First-principles data

Formula  Symmetry  Case  Theory  Remark  Highest zone-center phonon [cm⁻¹]  measured
tetragonal ordered GeHf₀.₅Ti₀.₅O₃  #123  -  MACE-MPA-0 (machine-learned potential)  without LO-TO splitting  775  -
cuprite Cu₂O  -  -0.75% isotropic strain within the (001) plane  rigid-ion Morse (force field)  without LO-TO splitting  713  unstrained Cu2O (cuprite, Pn-3m): highest zone-centre phonon = 605 cm⁻¹ (single crystal, infrared reflectance with Kramers-Kronig transformation)
tetragonal ordered CoGa₀.₅Al₀.₅  #123  -  PBEsol  without LO-TO splitting  367  -
B2 RuAl  -  +2% uniaxial deformation along [111]  PBEsol  without LO-TO splitting  327  -
rhombohedral ordered AlP₀.₅Sb₀.₅  #160  -  PBE  without LO-TO splitting  404  -
theta-CuGa₂  -  -  PBE+D3(BJ)  without LO-TO splitting  248  -
tetragonal ThBi₂  #129  under an applied pressure of 4 GPa  PBEsol  without LO-TO splitting  131  -
tetragonal TiTa₂Co₉  #123  -  EAM (force field)  without LO-TO splitting  324  -
orthorhombic ordered Ge₀.₅Si₀.₅O₂  #65  [001], [010] shear strain component = +3%  r2SCAN  without LO-TO splitting  907  -
tetragonal BaTiO₃  -  +1% uniaxial deformation along [001]  MACE-MPA-0 (machine-learned potential)  without LO-TO splitting  568  unstrained BaTiO3 (tetragonal perovskite, P4mm): highest zone-centre phonon = 520 cm⁻¹ (powder, 300 K, Raman spectroscopy)
orthorhombic Na₂FeO₄  #63  -2.4% isotropic strain within the (001) plane  PET-OMat-S (machine-learned potential)  without LO-TO splitting  869  -
tetragonal ordered InP₀.₅As₀.₅  #115  +1.6% isotropic strain within the (110) plane  PBEsol  without LO-TO splitting  291  -
cubic LiAg₂Pb  #225  -  PET-MAD-S 1.6 (machine-learned potential)  without LO-TO splitting  227  -
orthorhombic GeZr₂O₆  #21  -  PBE  without LO-TO splitting  946  -
trigonal TiS₂  #164  +1% isotropic strain within the (0001) plane  PBE+D3(BJ)  without LO-TO splitting  374  -
tetragonal KLaHf₂O₆  #123  -  SevenNet-0 (machine-learned potential)  without LO-TO splitting  750  -
Sb₂SeTe₂  -  nanosheet, +2.4% in-plane biaxial strain  PBEsol  without LO-TO splitting  175  -
trigonal RhCo₆Ni₅  #156  -  PET-OMat-S (machine-learned potential)  without LO-TO splitting  288  -
InGa2Al3N6  P3m1  -2.4% biaxial strain in the (10-10) plane, other dimensions held  r2SCAN  without LO-TO splitting  887  -
tetragonal LiAu₂SbI₆  #83  -  PBE  without LO-TO splitting  329  -
orthorhombic CSi₇  #38  -  PBEsol  without LO-TO splitting  626  -
ZnSiN2  R3m  +1.2% biaxial strain in the (0001) plane  LDA  without LO-TO splitting  1004  -
orthorhombic Pb₂AsVO₆  #38  -  SevenNet-0 (machine-learned potential)  doubtful: it relaxed to a cell whose proportions differ from the given one's by over 8%; without LO-TO splitting  787  -
hexagonal InS  #187  with the lattice vectors of InSe  PBE+D3(BJ)  without LO-TO splitting  260  unstrained InS (Pnnm): highest zone-centre phonon = 317.6 cm⁻¹ (single crystal, 300 K, Raman scattering)
layered alpha-LiAlO₂  -  -  PBEsol  without LO-TO splitting  714  -
fluorite-type CoSi₂  -  -  PBE  without LO-TO splitting  330  -
orthorhombic CdHgPBr  #25  +0.5% uniaxial deformation along [010]  MACE-MPA-0 (machine-learned potential)  without LO-TO splitting  356  -
wurtzite CdS  #186  +2% isotropic strain within the (10-10) plane  SevenNet-l3i5+D3(BJ) (machine-learned potential)  without LO-TO splitting  281  CdS (F-43m): highest zone-centre phonon = 246 cm⁻¹ (film, 4.1 nm, 100 K, in situ resonant Raman)
hcp Cu  #194  -  PBEsol  without LO-TO splitting  254  -
rhombohedral MnFeCo₃Pd₃  #166  -  PET-OMat-S (machine-learned potential)  without LO-TO splitting  287  -
tetragonal ordered W₀.₅Mo₀.₅O₃  #99  -  PET-OMAD-S (machine-learned potential)  without LO-TO splitting  997  -
tetragonal MgGeSi₂N₄  #82  -  SevenNet-0 (machine-learned potential)  doubtful: it relaxed to a cell whose proportions differ from the given one's by over 8%; without LO-TO splitting  826  -